Computed values

AlB2-type MgB2 in P6/mmm by SevenNet-0 (machine-learned potential) => B0 144 GPa; vs measured: bulk modulus = 155 GPa (hexagonal MgB2 (AlB2 type), powder, 300 K, synchrotron x-ray diffraction in diamond anvil cell)
C11b Cr₂Al in I4/mmm, No. 139 by DFT-PBE (remark: without LO-TO splitting) => maximum zone-center phonon frequency (no LO-TO splitting) 382 1/cm